Calculated properties

Q: What does LDA give for Ni$_2$Y$_2$SiTe [R3m, rhombohedral]?
A: The calculated band gap is 0.3 eV.

Q: What does HSE06@PBE give for MoW$_3$S$_2$Se$_6$ [P3m1, trigonal]?
A: The calculated band gap is 1.0 eV.

Task: estimate the r2SCAN+rVV10 result for Bi$_2$Sb$_2$Se$_3$STe$_2$ [R3m, rhombohedral].
Answer: calculated band gap 0.7 eV

Task: estimate the PBEsol result for Pd$_3$CoFe$_3$ [Imm2, orthorhombic] (on the lattice of Fe3CoNi3).
Answer: calculated band gap 0.0 eV

When unstrained TiBaO3 (Pm-3m) is measured, the band gap is 3.41 eV (thermal gap from high-temperature equilibrium conductivity (above 600 C), conductivity minimum vs PO2).
Q: What does HSE06 give for TiBaO$_3$ [Pm-3m, cubic] (on the lattice of SrTiO3)?
A: The calculated band gap is 3.3 eV.

Q: What does PBE give for CoZrHfP [P2$_1$/m, monoclinic] (-0.75% uniaxial strain along [100])?
A: The calculated band gap is 0.0 eV.

As measured, SnZnAs2 (I-42d) at ambient pressure has a band gap of 0.7 eV (polycrystal, thermal gap from Arrhenius slope of high-temperature conductivity).
Q: What does revPBE give for chalcopyrite SnZnAs$_2$ (at 6 GPa) (remark: doubtful: the gap is so narrow that the bands may be crossed or inverted)?
A: The calculated band gap is 0.1 eV.

Task: estimate the PBE0 result for TaNbO5 [Pm].
Answer: calculated band gap 3.9 eV

Q: What does PBEsol give for TiHf$_3$O$_8$ [P-4m2, tetragonal]?
A: The calculated band gap is 2.3 eV.

Task: estimate the r2SCANh result for Sc3InGa2N6 [P3m1].
Answer: calculated band gap 2.1 eV

Task: estimate the HSEsol result for Ba2TiSnO6 [P4/mmm].
Answer: calculated band gap 3.3 eV

Task: estimate the HSE06@PBE result for AlBa$_3$As$_3$ [Cmce, orthorhombic] (+0.75% shear strain between [010] and [001]).
Answer: calculated band gap 1.3 eV